Computed values

## TiNbC [P3m1], 1 + 1 superlattice
MS-B86bl results
theoretical energy band gap: 0.00 eV

## monoclinic CuInSeS [Pm], superlattice, 2/2 stacking
BEEF-vdW results
theoretical energy band gap: 0.00 eV
lab value: CuInSeS (I-42d): band gap 1.25 eV (powder, diffuse reflectance)

## orthorhombic Ta₆WIr₅ [Cmmm]
LDA results
N(E) within ~0.4 eV of EF: 0.917 states/eV per atom

## orthorhombic ZrRu₂SiGe [Pmmn], superlattice, 2/2 stacking
PBEsol results
remark: doubtful: the k-mesh, or the interpolation on it, may be too coarse
N(E) within ~0.4 eV of EF: 0.491 states/eV per atom

## trigonal YInN [P3m1], superlattice, 2/2 stacking
WC results
remark: doubtful: it includes the strain energy of another functional's geometry
E_form: -0.81 eV per atom

## CoSi [Pnma]
MACE-MPA-0 (machine-learned potential) results
volume per atom: 11.6 Å3/atom

## tetragonal ZnGa₂S₄ [P4̄2m]
HLE17 results
me*: 0.27 m₀

## orthorhombic VPdPt [Pmmn], superlattice, 2/2 stacking
r²SCAN results
N(E) within ~0.4 eV of EF: 0.732 states/eV per atom
Hill shear modulus: 99.66 GPa
isotropic Young's modulus in the Voigt–Reuss–Hill (VRH) scheme: 262.5 GPa
ν (Hill average): 0.317
vL (polycrystal): 5.215 km/s
S-wave velocity of the polycrystalline material: 2.699 km/s

## cubic V₆GaIr [Pm3̄], superlattice, 1/1 stacking
AM05 results
N(E) within ~0.4 eV of EF: 0.983 states/eV per atom

## chalcopyrite MgSiSb₂
HSE06 results
theoretical energy band gap: 1.48 eV

## pyrite IrO₂
PBEsol results
volume per atom: 9.7 Å3/atom
lab value: IrO2 (P42/mnm): volume 10.68 Å³/atom (diffraction)

## TiFe4Zn [F-43m]
PBEsol results
remark: doubtful
N(E) within ~0.4 eV of EF: 0.794 states/eV per atom
spin polarization around the Fermi energy: 1.78 %
largest atomic spin magnetic moment: 1.589 μB